First-principles data

## polar orthorhombic HfO2 (space group Pca2_1) with 6.25% of the cations replaced by La and 6.25% by Ta, (001) film, equibiaxial strain +2%, one SQS realization, cell contents Hf28La2Ta2O64
PBEsol results
remark: not checked against measurements
lattice constant a: 5.356 Å
lattice constant b: 5.158 Å
lattice constant c: 5.018 Å

## GaN (wurtzite), Ti content 18.8% of cation sites, compensating cation vacancies 6.25% of cation sites, stress-free, Ga36Ti9N48 SQS supercell, one configuration
r2SCAN+rVV10 results
remark: not checked against measurements
lattice constant a: 3.211 Å
lattice constant c: 5.145 Å

## wurtzite GaN with 25% Ca and 25% Ge on the cation sublattice, stress-free, Ga24Ca12Ge12N48 SQS supercell, one configuration
PBEsol results
remark: not checked against measurements
lattice constant a: 3.326 Å
lattice constant c: 5.285 Å

## Y,Sc-codoped polar orthorhombic (Pca2_1) HfO2 with Y on 3.12% and Sc on 3.12% of the cation sites and compensating vacancies on 1.56% of the O sites, stress-free, Hf30YScO63 SQS supercell, one configuration
HSE06 results
remark: not checked against measurements
lattice constant a: 5.247 Å
lattice constant b: 5.044 Å
lattice constant c: 5.082 Å

## layered hexagonal (held flat) Al0.75Sc0.25N with Gd on 16.7% of the cation sites, stress-free, one quasi-random Al28Sc12Gd8N48 cell
LDA results
remark: not checked against measurements
lattice constant a: 3.493 Å
lattice constant c: 4.412 Å

## polar orthorhombic (Pca21) HfO2 with Y on 6.25% of the cation sites and compensating vacancies on 1.56% of the O sites, (111) film at -2% biaxial strain, one quasi-random Hf30Y2O63 cell
LDA results
remark: not checked against measurements
lattice constant a: 5.145 Å
lattice constant b: 4.959 Å
lattice constant c: 5.005 Å

## rock-salt MgO with 1 Be for Mg in 16 formula units, (111) film clamped to the lattice of VN, space group Cm, pseudocubic axes a ≤ b ≤ c
LDA results
remark: not checked against measurements
lattice constant a: 4.092 Å
lattice constant b: 4.092 Å
lattice constant c: 4.101 Å
volume per formula unit: 17.15 Å³
largest deviation of a cell angle from 90°: 1.5 degrees

## R3c LiNb0.250Ta0.750O3 with a 180° domain wall on (11-20), the Y wall, one random arrangement of 220 sites
r2SCAN+rVV10 results
lattice constant a (of a single domain): 5.116 Å
lattice constant c (of a single domain): 13.782 Å

## MnP-type ZrTe (Pnma), axes b < c < a
r2SCAN results
lattice constant a: 7.427 Å
lattice constant b: 3.815 Å
lattice constant c: 6.999 Å
measured: a = 7.391, b = 3.772, c = 6.943 Å (293 K, diffraction, on the paper's own axes)

## LaCu2Sn2 (P4/nmm)
r2SCAN results
lattice constant a: 4.505 Å
lattice constant c: 10.579 Å
measured: a = 4.464, c = 10.509 Å (diffraction)

## wurtzite GaN with 4.17% Mg and 4.17% Ge on the cation sublattice, stress-free, Ga44Mg2Ge2N48 SQS supercell, one configuration
HSE06 results
remark: not checked against measurements
lattice constant a: 3.189 Å
lattice constant c: 5.180 Å

## layered hexagonal (held flat) ZnO with In on 4.17% of the cation sites and compensating vacancies on 2.08% of the cation sites, stress-free, one quasi-random Zn45In2O48 cell
r2SCAN+rVV10 results
remark: not checked against measurements
lattice constant a: 3.427 Å
lattice constant c: 4.454 Å

## Ba-doped SrTiO3 perovskite (3 Ba replacing Sr per 4 f.u.), lowest arrangement found, (001) film clamped to the lattice of SrVO3, space group P4mm, pseudocubic axes a ≤ b
LDA results
remark: not checked against measurements; functionals give different forms of the perovskite cell; for one orientation of the dopants
lattice constant a: 3.776 Å
lattice constant b: 3.776 Å
lattice constant c: 4.170 Å
volume per formula unit: 59.46 Å³
mean bond angle at the anions that join octahedra: 170.6 degrees

## TiO2 in the rutile structure with Al on 1 of the Ti sites and H on 1 of the interstitial sites in 8 formula units, most stable arrangement found, (001)-oriented film, 0% in-plane biaxial strain, P1 symmetry, axes of the ideal rutile cell, a ≤ b
LDA results
remark: not checked against measurements
lattice constant a: 4.464 Å
lattice constant b: 4.615 Å
lattice constant c: 2.913 Å
volume per formula unit: 30.01 Å³
largest deviation of a cell angle from 90°: 0.7 degrees

## AuIn2 (Fm-3m)
RPBE results
lattice constant a: 6.7832 Å
measured: a = 6.51 Å (CaF2 type)

## layered hexagonal phase of Al0.75Sc0.25N with a lanthanum cation fraction of 8.33%, constrained to stay flat, pinned to the wurtzite polymorph's (0001) surface mesh, biaxial in-plane strain of -2%, cation disorder from a single Al32Sc12La4N48 SQS
r2SCAN results
remark: not checked against measurements
lattice constant a: 3.230 Å
lattice constant c: 5.119 Å

## perovskite polymorph of SrTiO3, (110) epilayer, 0% equibiaxial strain, Cm symmetry, pseudocubic axes chosen so that a ≤ b
LDA results
remark: not checked against measurements; its symmetry isn't settled
lattice constant a: 3.841 Å
lattice constant b: 3.870 Å
lattice constant c: 3.854 Å
volume per formula unit: 57.28 Å³
mean bond angle at the anions that join octahedra: 171.7 degrees
largest deviation of a cell angle from 90°: 0.1 degrees

## wurtzite Al0.67Sc0.33N with Y on 8.33% of the cation sites, (0001) film at +1% biaxial strain, one quasi-random Al28Sc16Y4N48 cell
r2SCAN+rVV10 results
remark: not checked against measurements
lattice constant a: 3.360 Å
lattice constant c: 4.951 Å

## L11 PtCu (R-3m)
PBEsol results
lattice constant a (hexagonal axes): 2.700 Å
lattice constant c (hexagonal axes): 12.736 Å

## B11 TiAu (P4/nmm)
PBEsol results
lattice constant a: 3.307 Å
lattice constant c: 6.010 Å
measured: a = 3.33 Å (TiCu type (B11), room-temperature phase)

## Ca/O co-substituted wurtzite Al0.75Sc0.25N (4.17% of cation sites Ca, 4.17% of anion sites O), stress-free, Al34Sc12Ca2N46O2 SQS supercell, one configuration
LDA results
remark: not checked against measurements
lattice constant a: 3.229 Å
lattice constant c: 4.946 Å

## perovskite polymorph of NdScO3, orthorhombic Pnma, fully relaxed, pseudocubic setting with a ≤ b ≤ c
LDA results
remark: this method missed its lab check
lattice constant a: 3.946 Å
lattice constant b: 3.969 Å
lattice constant c: 3.969 Å
volume per formula unit: 62.10 Å³

## wz-GaN alloyed with P at an anion fraction of 4.17%, unstrained Ga48P2N46 supercell
r2SCAN+rVV10 results
remark: not checked against measurements
lattice constant a: 3.204 Å
lattice constant c: 5.220 Å

## Ga (Cmcm)
PBEsol results
remark: the lattice has imaginary phonons at 295 K in one or more functionals
lattice constant a: 2.7407 Å
lattice constant b: 7.9408 Å
lattice constant c: 3.300 Å
measured: a = 2.9, b = 8.13, c = 3.17 Å (257 K, diffraction, on the paper's own axes)